| Compound | Symmetry | Case | Theory | Bulk elastic modulus [GPa] | experimental value |
|---|---|---|---|---|---|
| ReO3-type AlF₃ | - | - | BLYP | 104 | AlF3 (R-3c): bulk modulus 53.06 GPa (powder, 295 K, diamond-anvil X-ray diffraction) |
| ordered Sc₀.₅Ga₀.₅N | #123 | - | PET-OMAD-S (machine-learned potential) | 218 | - |
| PdAl | #221 | fixed PdIn cell | DFT (PBE) | 38 | - |
| Mg₃Ag₁₃ | #99 | - | PET-OMAD-S (machine-learned potential) | 95 | - |
| CrMoO₆ | #123 | - | SevenNet-0 (machine-learned potential) | 150 | - |
| HfTi2N3 | P21/m | - | DFT (PBE) | 259 | - |
| face-centered cubic Ni | - | - | DFT (PBEsol) | 230 | bulk modulus 176 GPa (polycrystal, annealed, commercial purity) |
| TaRu₂Ag | #225 | - | MACE-MPA-0 (machine-learned potential) | 221 | - |